DFT-PBEsol run on Fe2LaBa3O9 (No. 164), neutral barium vacancy (9-fold site), relative to the pure elements, supercell of 30 atoms finished: defect formation energy = 7.18 eV
DFT-r2SCAN run on C15 Cr2Nb, vanadium substitutional on chromium, on 1 of 16 sublattice sites finished: unit-cell parameter a = 6.927 Å, average bond length at the dopant site (6 nearest neighbors) = 2.477 Å, change in cell volume per atom = 0.575 %
DFT-HSE06 run on In3AuYb3Ge2 (No. 189) finished: computed bandgap energy = 0.00 eV [experiment: band gap 0 eV (metallic, no gap)]
MS0 run on SnCa2O4 (No. 55), magnesium substitutional on calcium, on 1 of 8 sublattice sites (remark: doubtful: it includes the strain energy of another functional's geometry) finished: substitution energy = 1.29 eV